CaF2-type CoSi2; rev-vdW-DF2; v_L 7.39 km s⁻¹; transverse elastic wave velocity 3.69 km s⁻¹; θ_D 524 K; vs experimental value: Debye temperature 520 K (calorimetric, low-temperature specific heat)
layered LiCoO2 in R-3m, no. 166; HSEsol, Reuss's bound, as under hydrostatic pressure; bulk modulus B_0 169 GPa; vs experimental value: bulk modulus 149 GPa
YGG (Y3Ga5O12); revPBE+D3; a-axis length 12.340 Å; vs experimental value: a = 12.3 Å (garnet)
hexagonal Na3Sb in P63/mmc, on the r2SCAN+rVV10 structure; HSE06 with spin-orbit coupling; calculated E_g (direct) 0.84 eV; vs experimental value: band gap 1.1 eV (hexagonal, n-type photocathode)
WB4 in P6_3/mmc, no. 194; BLYP, Reuss's bound, as under hydrostatic pressure; bulk modulus B_0 262 GPa; vs experimental value: WB4 (hexagonal hP10, P63/mmc): bulk modulus 262.5 GPa (single crystal, 295 K, single-crystal X-ray diffraction under pressure to 54 GPa)
Bi2Mo3O12 in P21/c; PBEsol; E_form -1.82 eV atom⁻¹
Na2Zn3(SeO3)4 in C2/c, on the r2SCAN structure; DD-RSH-CAM with spin-orbit coupling; calculated energy gap 7.05 eV
haydeeite (Cu3Mg(OH)6Cl2); r²SCAN+D3; Cu spin magnetic moment m_s 0.70 μ_B
zircon-type BiVO4; HSE06+D3; stiffness matrix element C33 307 GPa; stiffness matrix element C44 39.7 GPa; stiffness matrix element C66 8.9 GPa
VOCl in Pmmn, no. 59; PBE; a-axis length 3.303 Å; b-axis length 3.766 Å; unit-cell parameter c 8.982 Å; vs experimental value: a = 3.295 Å (powder X-ray Rietveld refinement, on the paper's own axes)
spinel ZnGa2O4; vdW-DF-cx; average volume per atom 10.5 A^3/atom
cubic KTaO3; r²SCAN+D3 (remark: the highest polar mode's); long-wavelength transverse optical (TO) phonon frequency 194 cm-1
scheelite-type PbWO4 in I4_1/a, no. 88; RPBE; bulk modulus B_0 55 GPa; vs experimental value: bulk modulus 66 GPa (powder, equation of state fitted to measured pressure-volume data)
Tl4Ta2S11 in P-1, no. 2, on the r2SCAN+rVV10 structure; G0W0 from r²SCAN, plus r²SCAN's shift by spin-orbit coupling; calculated energy gap 2.39 eV
Ba2In2Se5 in Pbca, no. 61; LDA; a-axis length 12.061 Å; b-axis length 13.350 Å; unit-cell parameter c 12.921 Å; vs experimental value: a = 12.225, b = 13.657, c = 13.182 Å (diffraction, on the paper's own axes)
rutile FeF2 in P4_2/mnm, no. 136; B3LYP; Fe spin magnetic moment m_s 3.44 μ_B; vs experimental value: ordered moment 4 μB (for Fe, 23 K)
B2 TiNi in Pm-3m; rVV10; bulk modulus B_0 162 GPa; vs experimental value: bulk modulus 140 GPa (B2)
cubic NiO; PBE0 (remark: without LO-TO splitting); highest phonon wavenumber at q = 0 (without LO–TO splitting) 381 cm-1; vs experimental value: highest zone-centre phonon 399 cm⁻¹ (at room temperature, by infrared reflectivity, on a single crystal)
GdCd4O(BO3)3 in Cm, no. 8; revPBE+D3 (remark: in its own antiferromagnetic order); magnetic moment 0.00 Bohr magnetons per atom
argutite (GeO2); revPBE+D3; E_form -1.61 eV atom⁻¹; vs experimental value: formation enthalpy -580 kJ/mol (α, tetragonal)
rock-salt YbSe in Fm-3m, no. 225; PBE0; average volume per atom 26.5 A^3/atom; vs experimental value: volume 22.67 Å³/atom (diffraction)
mullite-type Bi2Fe4O9; rev-vdW-DF2 (remark: in its own antiferromagnetic order); magnetic moment 0.00 Bohr magnetons per atom
delta′-LiAl3; vdW-DF2; E_form -0.15 eV atom⁻¹
Nd4InSbS9 in P43212; LAK; average volume per atom 25.3 A^3/atom; vs experimental value: volume 23.53 Å³/atom (293 K, diffraction)
Li2EuGeS4 in I-42m, no. 121; PBE0; Eu spin magnetic moment m_s 6.92 μ_B
AlTi4N3 in P6_3/mmc, no. 194; rVV10; a-axis length 3.008 Å; unit-cell parameter c 23.541 Å; vs experimental value: a = 2.99, c = 23.37 Å
cubic Hf3N4 in I-43d, no. 220; OFR2; isotropic shear modulus 141 GPa; tensile modulus (isotropic) 355 GPa; isotropic Poisson ratio ν 0.264; stiffness matrix element C11 455 GPa; stiffness matrix element C12 149 GPa; stiffness matrix element C13 149 GPa
orthorhombic Sb2Se3 in Pnma, on the r2SCAN+rVV10 structure; GLLB-SC; calculated E_g (direct) 1.69 eV; vs experimental value: smallest direct gap 1.17 eV (orthorhombic, 298 K)
Zn2In2S5 in R3m, no. 160; revPBE; average volume per atom 23.7 A^3/atom; vs experimental value: volume 22.00 Å³/atom (diffraction)
rock-salt TaC in Fm-3m, no. 225; BEEF-vdW; stiffness matrix element C33 728 GPa; stiffness matrix element C44 176 GPa; stiffness matrix element C66 176 GPa; vs experimental value: C44 190 GPa (B1, single crystal, neutron data)
CsH2PO4 in P2_1/m, no. 11; r2SCAN; stiffness matrix element C33 38.1 GPa; stiffness matrix element C44 10.6 GPa; stiffness matrix element C66 9.2 GPa
9R-BaRuO3; PBE+D3; average volume per atom 13.8 A^3/atom; vs experimental value: volume 13.78 Å³/atom (diffraction)